compound	space group	case	theory	remark	result	lab value
In2Ga2SeTe3	Fmm2, #42	-	PBE	-	volume per atom 30.6 Å3/atom	-
Pb3SnTi2O9	Cmmm	-	PBEsol	doubtful	orientationally averaged effective hole mass (harmonic average) 0.490 m_0	-
tetragonal perovskite PTO	-	+2% (110) biaxial strain	optB88-vdW	-	volume per atom 13.4 Å3/atom	unstrained PbTiO3 (P4mm): volume 12.62 Å³/atom (298 K, diffraction)
FeCoNi	I4mm, #107	-	LDA	-	total magnetic moment per atom 1.57 μB per atom	Fe0.333Co0.333Ni0.333 (alloy, Fm-3m): saturation moment per atom 1.702 μB (5 K, SQUID magnetometry)
alpha-gallium orthophosphate	-	+4.5% [1-100]/[0001] shear strain	PBEsol	-	strain energy 2.887 meV/atom; shear stress component 1.630 GPa	-
GeP	-	sheet	PET-OMAD-S (machine-learned potential)	-	lowest optical phonon frequency at Γ (imaginary shown as negative) 59.12 cm^-1	-
LiBiTi2O6	R3, #146	+1% (0001) biaxial strain	SevenNet-0 (machine-learned potential)	-	strain energy 1.665 meV/atom; mean in-plane stress (negative in compression) 2.240 GPa	-
GeC5	P3m1	+2.4% biaxial strain in the (0001) plane	PBEsol	-	calculated E_g^dir 2.490 eV	-
TiCo2Al	P4/mmm	-	PBEsol	-	total magnetic moment per atom 0.19 μB per atom	TiCo2Al (Fm-3m): saturation moment per atom 0.177 μB (at 4.2 or 5 K)
Ta5NbN3	Cm, #8	-	r²SCAN	-	a 5.287 Å; unit cell dimension b 9.175 Å; unit-cell parameter c 4.939 Å; density 14.41 g/cm3; ⟨d_NN⟩ 2.147 Å; lattice angle β of the conventional cell 90.10 °	-
In6GaAlN8	P3m1	+3% biaxial strain in the (0001) plane	LDA	-	mean in-plane stress (negative in compression) 8.244 GPa	-
Zr2VN3	P-6m2, #187	-	PET-MAD-S 1.6 (machine-learned potential)	-	bulk modulus K 236 GPa	-
SrGa2 (strontium digallide)	P6/mmm, #191	uniaxial strain ∥ [1-100]: -4.5%	rev-vdW-DF2	-	calculated electronic band gap 0.00 eV	-
cubic BZO	-	+1.5% (001) biaxial strain	GW (G0W0@PBE)	-	calculated electronic band gap 4.43 eV	unstrained BaZrO3 (cubic perovskite, Pm-3m): band gap 5.3 eV
Nb2V2CN3	Imm2, #44	uniaxial strain ∥ [001]: +3%	LDA (VWN)	-	electronic density of states near the Fermi level (within about 0.2 eV) 0.510 states/eV per atom	-
double perovskite strontium magnesium tungstate	I4/m, #87	-1% (001) biaxial strain	PBE	-	out-of-plane strain ε_⊥ for the (001) orientation 0.814 %	-
LaSc2AlN4	P2/m, #10	-	PBEsol	-	ΔH_f -1.43 eV per atom	-
MgLi3	P63/mmc, #194	-	PET-OMat-S (machine-learned potential)	without LO-TO splitting	highest optical phonon frequency at Γ 323 cm^-1	-
PbZrO3	I4/m	-	PBE	-	volume per atom 18.0 Å3/atom	PbZrO3 (Pbam): volume 14.25 Å³/atom (300 K, diffraction)
RhNiCuAl	P4mm	-	PBEsol	-	ΔH_f -0.24 eV per atom	-
ScBiTi2O6	P4/mmm, #123	-	PBE	doubtful: it includes the strain energy of another functional's geometry	ΔH_f -2.39 eV per atom	-
SrSnS2	P21/c, #14	-	SevenNet-0 (machine-learned potential)	-	Hill-averaged shear modulus G_H 12.13 GPa; modulus of elasticity (Hill average) 31.97 GPa; Poisson's ratio (Voigt–Reuss–Hill average) 0.318; longitudinal wave speed c_L in a polycrystal 3.341 km/s; isotropic aggregate V_S 1.726 km/s; Debye temperature from elastic wave velocities 190.4 K	-
Bi3SbTe6	-	sheet	GLLB-SC	-	calculated electronic band gap 1.61 eV	-
PtNi3Si4	R3, #146	-3% (0001) biaxial strain	PBE	-	out-of-plane strain ε_⊥ for the (0001) orientation 4.000 %	-